First-principles data

Sr4Pt (space group P2/m), on the lattice of Ba4Pt
functional: PBEsol+SOC
calculated band-gap energy: 0.0 eV

AgAlSn (space group F-43m, cubic), on the lattice of PtAlSn
functional: PET-OMat-S (machine-learned potential)
remark: without LO-TO splitting
highest phonon wavenumber at q = 0 (without LO–TO splitting): 209 cm^-1

TaSi (space group Cmcm)
functional: CHGNet 0.3.0 (machine-learned potential)
min. optical phonon freq. at Γ (imag. as negative): 70.65 cm^-1

ZrZnGa (space group C2/m, monoclinic)
functional: AM05
DOS near EF (about ±0.2 eV): 0.351 states/eV per atom

ScHOSe (space group P2₁/m, monoclinic)
functional: MACE-MPA-0 (machine-learned potential)
min. optical phonon freq. at Γ (imag. as negative): 92.72 cm^-1

La4Te3SeS3 (space group C2)
functional: DFT-PBEsol
average volume per atom: 32 Å3/atom

Ti₄Al (space group I4/m, tetragonal), on the lattice of Zr4Al
functional: WC
magnetic moment: 0.2 μB/atom

ScGa2AlN4 (space group Amm2)
functional: WC
conduction-band effective mass: 0.24 m₀

Ta₇Mo (space group P4/mmm, tetragonal)
functional: DFT-r2SCAN
bulk resistivity at room temperature: 15 uOhm cm

RbSrAs (space group P4/nmm, tetragonal)
functional: PET-OMat-S (machine-learned potential)
incompressibility: 17 GPa

Ag₂GeS₃ (space group Cmc2₁, orthorhombic)
functional: DFT-r2SCAN
lattice constant a: 11.82 Å
lattice parameter b: 7.039 Å
length of lattice vector c: 6.450 Å
ρ_calc: 4.758 g/cm³
⟨dNN⟩: 2.311 Å
avg. NN distance (S): 2.215 Å
observed: a = 11.791, b = 7.079, c = 6.344 Å (diffraction, on the paper's own axes), density 4.82 g/cm³ (orthorhombic, experimental)

TiNbCr₄ (space group F-43m, cubic)
functional: DFT-PBEsol
remark: without LO-TO splitting
highest phonon wavenumber at q = 0 (without LO–TO splitting): 427 cm^-1

Ba₃SrC₈ (space group C2, monoclinic), +1.8% shear strain between [100] and [010]
functional: DFT-HSE06
min. optical phonon freq. at Γ (imag. as negative): 45.17 cm^-1

SrLaPt₂P₂ (space group P-3m1, trigonal)
functional: DFT-HSE06
average volume per atom: 21 Å3/atom

Mo₄AlPt₃ (space group Amm2, orthorhombic)
functional: DFT-PBEsol
calculated band-gap energy: 0.0 eV

SrZn2SnGe (space group I4mm)
functional: HISS
remark: without LO-TO splitting
highest phonon wavenumber at q = 0 (without LO–TO splitting): 217 cm^-1

Hg₃SbS₄ (space group P-43m, cubic)
functional: DFT-HSE06
enthalpy of formation: 0.0 eV atom⁻¹

LuSbO4 (space group C2/c)
functional: BEEF-vdW
conduction-band effective mass: 0.34 m₀

SnSi₆C (space group P-42m, tetragonal)
functional: MACE-MPA-0 (machine-learned potential)
average volume per atom: 19 Å3/atom

TiMoCN (space group Pmm2, orthorhombic)
functional: TM
average volume per atom: 10 Å3/atom

CaPdGa₂Sn (space group I4mm, tetragonal)
functional: PET-OMat-S (machine-learned potential)
incompressibility: 60 GPa

BiGaO3 (space group Cm)
functional: DFT-HSE06
calculated direct band gap: 4.219 eV

YCu₂Al (space group R-3m, rhombohedral)
functional: DFT-HSE06
remark: doubtful: it includes the strain energy of another functional's geometry
enthalpy of formation: -0.4 eV atom⁻¹

spinel zinc gallate, +3% uniaxial strain along [110]
functional: SevenNet-0+D3(BJ) (machine-learned potential)
average volume per atom: 11 Å3/atom